Calculated properties

1. Ga7TcSi8O28 in P1: HSE06 hybrid DFT theoretical energy band gap 3.2 eV
2. NaAl5ON5H in C2/m: r2SCAN meta-GGA density 2.97 g/cm^3, E_coh 5.25 eV per atom
3. 3R-zirconium(II) chloride: HSE06+D3 theoretical energy band gap 1.4 eV
4. Cs3ErAs2 in Ia-3: r2SCAN meta-GGA enthalpy of formation -0.8 eV per atom
5. ScAgC6Te2 in P21/m: r2SCAN+rVV10 mean atomic volume 17 Å³/atom
6. Mn2Pt6B in Fm-3m: r2SCAN meta-GGA bulk modulus B0 217 GPa
7. ZnBeSi2N4 in I-4: r2SCANh theoretical direct band gap 4.97 eV, density 4.20 g/cm^3, E_hull (compound itself excluded from the hull) 54 meV/atom
8. ordered Mg0.5Cd0.5SnAs2 in I-4, Ge_As defect: the study of a defect (r2SCAN+rVV10, against HSE06's band edges) mid-gap defect formation energy in the most favourable chemical-potential limit 1.22 eV
9. α-Rh2As: B3LYP theoretical energy band gap 0.0 eV
10. La4RhTe3 in Pm-3m: r2SCAN+rVV10 rigidity modulus 24 GPa, modulus of elasticity 63 GPa
11. Cu2Al2Te3S in C2: DD-r2SCANH with spin-orbit coupling theoretical energy band gap 2.1 eV
12. K4Cu2Te2S in C2/c: r2SCAN meta-GGA density 3.01 g/cm^3, E_coh 2.97 eV per atom
13. ScHf8TiN12 in C2/m: DFT-LDA magnetic moment per atom 0.0 μB per atom
14. arsenic(III) selenide in C2/m: r2SCAN+rVV10 enthalpy of formation -0.1 eV per atom [measured: As2Se3 (rhomb): formation enthalpy = -102.5 kJ/mol (298 K)]
15. Ta3Ir12As2 in C222: r2SCAN meta-GGA bulk modulus B0 298 GPa
16. lutetium disilicate in C2/m: an estimate of Ce³⁺'s light (PBEsol ΔSCF and a learned potential's force constants, scaled to measurement) predicted energy of the 5d–4f luminescence of Ce³⁺ 3.42 eV